## Sr₄H₄I₃Cl (#25)
r2SCAN+rVV10 results
volume: 24.1 A^3/atom

## Be(N₃)Br (#15)
r2SCAN+rVV10 results
volume: 16.8 A^3/atom

## K2Cd2GeAs (P4mm)
r2SCAN results
volume: 27.7 A^3/atom

## Na₂Ca(CO₃)₂ (#1)
r2SCAN results
volume: 12.0 A^3/atom
observed: Na2Ca(CO3)2 (Pbca): volume = 12.20 Å³/atom (296 K, diffraction)